Computed values

GGA-PBE gives WMoN2 (P-6m2) a volume of 10.3 Å³/atom.
PET-OMAD-S+D3(BJ) (machine-learned potential) predicts that InGa3N4 (Cm) ((100) in-plane biaxial strain of -1.5%) has a volume of 11.9 Å³/atom.
PET-OMat-S (machine-learned potential) predicts that MgCoO2 (P3m1) (remark: not the ground state) has a volume of 12.3 Å³/atom.
rev-vdW-DF2 predicts that In3B5N8 (Pmm2) (external pressure of 1 GPa) has a volume of 11.1 Å³/atom.
GGA-PBE gives NiAs-type MoN (P63/mmc) (-1.5% uniaxial strain along [1-100]) a volume of 10.0 Å³/atom. As measured, unstrained MoN (P63mc) has a volume of 10.01 Å³/atom (diffraction).
GGA-PBEsol predicts that WMo2 (P-3m1) has a volume of 15.5 Å³/atom.
GFN1-xTB (tight binding) gives HfZrTi2S8 (Cmm2) ((001) in-plane biaxial strain of -1%) a volume of 20.1 Å³/atom.
PET-MAD-S 1.6 (machine-learned potential) predicts that ZrTiO4 (Cm) ((010) in-plane biaxial strain of +2.4%) has a volume of 13.8 Å³/atom.
PET-MAD-S 1.6+D3(BJ) (machine-learned potential) predicts that Ge3Si3N8 (P-6) (-1.5% biaxial strain in the (0001) plane) has a volume of 10.9 Å³/atom.
GFN1-xTB (tight binding) gives GaAs (P63/mmc) (at 4 GPa) a volume of 18.7 Å³/atom. Measurements on GaAs (F-43m) at ambient pressure find a volume of 22.59 Å³/atom (diffraction).
GGA-PBEsol predicts that Ruddlesden–Popper Sr2FeO3F (in the ferromagnetic phase) has a volume of 13.6 Å³/atom. In the lab, Sr2FeO3F (P4/nmm) shows a volume of 13.95 Å³/atom (diffraction).
PBE+D3(BJ) gives NbWS4 (P-3m1) ((0001) in-plane biaxial strain of -2.25%) a volume of 17.3 Å³/atom.
MEAM (force field) gives AlN (-0.8% axial strain in the [11-20] direction) a volume of 10.4 Å³/atom. In experiments on unstrained AlN (P63mc), the volume is 10.43 Å³/atom (diffraction).
GFN1-xTB (tight binding) predicts that HfZr3S8 (P-4m2) (at 3 GPa) has a volume of 20.1 Å³/atom.
GGA-PBEsol gives HfWN2 (P-6) a volume of 11.3 Å³/atom.
GGA-PBE predicts that Cd5Zn3S7Se (P3m1) has a volume of 24.3 Å³/atom.
GGA-PBE predicts that lonsdaleite (C) (P63/mmc) has a volume of 5.7 Å³/atom. Experiment gives it a volume of 5.66 Å³/atom (diffraction).
GGA-PBEsol predicts that CoNi2Cu2 (R3m) (-0.75% biaxial strain in the (0001) plane) has a volume of 10.6 Å³/atom.
MACE-MPA-0+D3(BJ) (machine-learned potential) gives Hf4SSe7 (Cm) ((100) in-plane biaxial strain of -2.4%) a volume of 22.7 Å³/atom.
GGA-PBEsol gives NbWHf2O8 (Cm) a volume of 12.8 Å³/atom.
PET-OMat-S (machine-learned potential) gives wurtzite InAs (P63mc) a volume of 29.7 Å³/atom. In experiments on InAs (F-43m), the volume is 27.79 Å³/atom (diffraction).
GGA-PBEsol gives Ta2Nb2CN3 (I4/mmm) ((001) in-plane biaxial strain of -1.5%) a volume of 10.3 Å³/atom.
GGA-PBE gives Mg2Cd (Cmcm) (+2.4% uniaxial strain along [010]) a volume of 22.1 Å³/atom.
DFT-LDA predicts that Li4AgF5 (R-3m) has a volume of 8.7 Å³/atom.
PET-OMAD-S (machine-learned potential) predicts that ScNbGe4 (F222) has a volume of 16.6 Å³/atom.
PET-MAD-S 1.6 (machine-learned potential) gives Ta4WVC6 (P3m1) ((0001) in-plane biaxial strain of -3.6%) a volume of 10.2 Å³/atom.
PET-OMAD-S (machine-learned potential) gives Al2PAs (P-4m2) a volume of 21.6 Å³/atom.
MACE-MPA-0 (machine-learned potential) predicts that HfZrO4 (R-3m) has a volume of 11.2 Å³/atom.
DFT-LDA gives hexagonal-diamond Ge (P63/mmc) a volume of 21.8 Å³/atom. In experiments on Ge (Fd-3m), the volume is 22.63 Å³/atom (298 K, diffraction).
PET-OMat-S (machine-learned potential) gives SrMnSbF (P4/nmm) ((001) in-plane biaxial strain of +1.5%) (remark: doubtful: it relaxed to a cell whose proportions differ from the given one's by over 8%) a volume of 24.2 Å³/atom.
rev-vdW-DF2 gives MoReS2Se2 (P-6m2) a volume of 18.7 Å³/atom.
optB88-vdW predicts that ScZn2Te3F (P-6m2) has a volume of 22.1 Å³/atom.